Calculated properties

Ca3SSe2 (P-3m1) (at 0.5 GPa) was studied in optPBE-vdW, where its cell volume per atom equals 25.2 A^3/atom.

InGaAl2B2Sb6 (Cm) was studied in r²SCAN, where its average distance between In and its 4 nearest neighbours equals 2.735 Å and its average distance between Ga and its 4 nearest neighbours equals 2.617 Å.

Ti2Hf5C7 (R3m) was studied in GGA-PBEsol (remark: without LO-TO splitting), where its highest phonon wavenumber at q = 0 (without LO–TO splitting) equals 726 1/cm.

Within LAK, indium tin antimonide (InSnSb) (#156) is found to have a density of states within about 0.2 eV of the Fermi energy of 0.359 states/eV per atom and an average band velocity magnitude at E_F of 7.407 10⁵ m/s.

SnSSe (#186) was studied in LDA, where its theoretical minimum direct energy gap equals 0.733 eV.

Within PET-OMat-S (machine-learned potential), MnSTe (#216) (lattice fixed to that of ReSTe) is found to have a frequency of the lowest Γ-point optical mode (negative values denote imaginary frequencies) of 82.28 1/cm.

Within GGA-PBEsol, the Mg-Y-In-Cu compound MgYInCu (#216) is found to have a frequency of the lowest Γ-point optical mode (negative values denote imaginary frequencies) of 82.12 1/cm, an electron-phonon coupling constant λ of 0.383 and an electronic MFP λ_e (T = 300 K) of 8.402 nm.

Within r²SCAN, ordered Si0.5Ge0.5 (#58) is found to have a v_t (polycrystal) of 4.009 km s⁻¹ and an elastic-constant Debye temperature T_D of 475.4 K.

Within GGA-PBEsol, the Mn-Fe-Al compound MnFeAl2 (#225) is found to have a frequency of the lowest Γ-point optical mode (negative values denote imaginary frequencies) of 212.4 1/cm.

Within PET-OMAD-S (machine-learned potential), Ca2SnS3 (Immm) is found to have an elastic-constant Debye temperature T_D of 359.7 K.

RbNaZn2Bi2 (P-3m1) was studied in PET-OMat-S (machine-learned potential), where its ΔH_f equals -0.21 eV atom⁻¹.

wurtzite MgO (#186) was studied in GGA-PBEsol, where its cell volume per atom equals 11.8 A^3/atom. In the lab, MgO (Fm-3m) shows a volume of 9.33 Å³/atom (298 K, diffraction).

Within evGW0@PBEsol, rubidium lithium tungsten oxide (RbLiWO4) (#82) is found to have a theoretical minimum direct energy gap of 7.173 eV.

NaSbO2 (#15) was studied in r²SCAN, where its effective mass of electrons equals 0.40 m_0.

Within r²SCAN, Pt2Ga2Al (P-3m1) is found to have a density ρ of 11.44 g/cm³, an average nearest-neighbour interatomic distance of 2.524 Å, a lattice parameter along the a axis of 4.240 Å, a unit-cell parameter c of 5.190 Å and a Pt-site bond length averaged over the 11 nearest neighbours of 2.708 Å.

Within HSE, potassium magnesium phosphide (KMgP) (#129) is found to have a theoretical band gap of 2.54 eV.